Calculated properties

According to PBE, Bi2RuFeO6 (R3) has a mean atomic volume of 12.8 A^3/atom. At the MACE-MPA-0+D3(BJ) (machine-learned potential) level, wurtzite InSb (-0.8% biaxial strain parallel to (0001)) shows a mean atomic volume of 34.3 A^3/atom. Measurements on unstrained InSb (F-43m) find a volume of 33.98 Å³/atom (diffraction). According to PBEsol, Hf₄SnGeSi₂O₁₆ (P4̄m2) has a mean atomic volume of 11.5 A^3/atom. According to rev-vdW-DF2, MoReS₃Se (Pmm2) has a mean atomic volume of 18.2 A^3/atom. According to PBE, Au6In4SnBi (C2/m) (-1.2% biaxial strain in the (010) plane) has a mean atomic volume of 23.2 A^3/atom. At the LDA level, Mn6PtNiN2 (P4/mmm) (+2.4% biaxial strain in the (001) plane) shows a mean atomic volume of 10.2 A^3/atom. At the MACE-MPA-0 (machine-learned potential) level, Zr₅CN₄ (C2/m) shows a mean atomic volume of 12.4 A^3/atom. According to PET-OMat-S (machine-learned potential), Hf₃Mn (P4/mmm) has a mean atomic volume of 19.0 A^3/atom. According to PBE, Al2ScInN4 (R3m) has a mean atomic volume of 10.4 A^3/atom. At the vdW-DF2 level, MgO (P4/mmm) shows a mean atomic volume of 15.9 A^3/atom. Measurements on MgO (Fm-3m) find a volume of 9.34 Å³/atom (diffraction). At the WC level, Pb3HfNb2O9 (Cmmm) shows a mean atomic volume of 13.5 A^3/atom. According to PET-OMAD-S (machine-learned potential), FeB-type TiSi has a mean atomic volume of 14.5 A^3/atom. According to PBEsol, Ba2TiTaO6 (P4/mmm) (-2% biaxial strain in the (001) plane) has a mean atomic volume of 12.8 A^3/atom. At the PBE level, PbSiGe6 (Amm2) shows a mean atomic volume of 25.6 A^3/atom. At the PBEsol level, ordered Zr₀.₂₅Ti₀.₇₅O₂ (Pm) (under uniaxial strain of +2% in the [100] direction) shows a mean atomic volume of 17.6 A^3/atom. According to rigid-ion Morse (force field), tetragonal perovskite BaTiO₃ (under uniaxial strain of +1% in the [100] direction) (remark: doubtful) has a mean atomic volume of 12.9 A^3/atom. When unstrained BaTiO3 (P4mm) is measured, the volume is 12.81 Å³/atom (298 K, diffraction). According to PET-MAD-S 1.6+D3(BJ) (machine-learned potential), CO₂ (C2) (-1.5% biaxial strain parallel to (001)) has a mean atomic volume of 8.8 A^3/atom. Experiment gives unstrained CO2 (Pa-3) a volume of 14.82 Å³/atom (150 K, diffraction). At the PBEsol level, PtPb₃Se₂Te₂ (Pm) shows a mean atomic volume of 29.2 A^3/atom. According to SCAN, In₃AlGa₂As₆ (P31m) has a mean atomic volume of 25.5 A^3/atom. At the PBE level, ordered PbS₀.₅Se₀.₅ (Pmm2) shows a mean atomic volume of 28.8 A^3/atom. According to MACE-MPA-0 (machine-learned potential), WMoC (Pnc2) (under uniaxial strain of +2% in the [100] direction) has a mean atomic volume of 12.7 A^3/atom. According to MACE-MPA-0+D3(BJ) (machine-learned potential), zinc-blende ZnO has a mean atomic volume of 12.2 A^3/atom. Experiment gives ZnO (P63mc) a volume of 11.90 Å³/atom (298 K, diffraction). At the GFN1-xTB (tight binding) level, GeTi₃O₈ (P312) (under uniaxial strain of -1.5% in the [0001] direction) shows a mean atomic volume of 20.6 A^3/atom. According to LDA, Mg₃SSe₂ (P3̄m1) has a mean atomic volume of 19.2 A^3/atom. At the PET-MAD-S 1.6 (machine-learned potential) level, ordered In₀.₅Al₀.₅Sb (R3m) shows a mean atomic volume of 32.1 A^3/atom. At the PET-OMat-S (machine-learned potential) level, half-Heusler HfNiSi (under uniaxial strain of +2.25% in the [001] direction) shows a mean atomic volume of 16.2 A^3/atom. According to r²SCAN, Laves phase CsBi₂ (Fd3̄m) has a mean atomic volume of 39.0 A^3/atom. According to PBE, Ga5AlP3As3 (Pm) has a mean atomic volume of 22.2 A^3/atom. According to PET-OMat-S (machine-learned potential), AgNi₃InBi (P6̄m2) has a mean atomic volume of 16.4 A^3/atom. At the PBEsol level, LaOs₃Si₂ (P6/mmm) shows a mean atomic volume of 16.6 A^3/atom. At the PBE level, monoclinic BaBiO3 (C2/m) shows a mean atomic volume of 17.5 A^3/atom. As measured, BaBiO3 (C2/m) has a volume of 16.35 Å³/atom (diffraction). According to MACE-MPA-0 (machine-learned potential), antiperovskite Ca3SnO (Pm-3m) has a mean atomic volume of 23.1 A^3/atom. In experiments on Ca3SnO (Pm-3m), the volume is 22.59 Å³/atom (diffraction).